crystal & space group & functional & remark & ΔH$_f$ [eV/atom] & experimental value \\
\hline
MgTiPdIn & P4mm & HSE06 & - & -0.45 & - \\
Y$_2$PtGa$_3$ & #8 & r2SCAN & - & -0.98 & - \\
LiBaBi & #129 & AM05 & doubtful: it includes the strain energy of another functional's geometry & -0.84 & - \\
MnTe & #194 & SevenNet-l3i5 (machine-learned potential) & not the ground state & -0.13 & formation enthalpy -109 kJ/mol, or -0.563 eV per atom (at 298 K, from electromotive forces at 300–450 K) \\
MgSc$_2$Zr & #123 & r2SCAN & - & -0.05 & - \\
BeLi2Br4 & I-42m & PBEsol & - & -1.44 & - \\
PtCuAl$_2$ & #139 & PBEsol & - & -0.65 & - \\
Ag2AlBSe4 & I-4 & LDA & - & -0.31 & - \\
In5Ga2N7 & R3m & LDA & doubtful: it includes the strain energy of another functional's geometry & -0.44 & - \\
Cu$_2$PbCl$_6$ & #146 & LDA & doubtful: it includes the strain energy of another functional's geometry & -0.77 & - \\
MoTi$_2$Al & #225 & r2SCAN & - & -0.36 & - \\
ordered Zn$_{0.5}$Mg$_{0.5}$S & #123 & HSE06 & - & -1.12 & - \\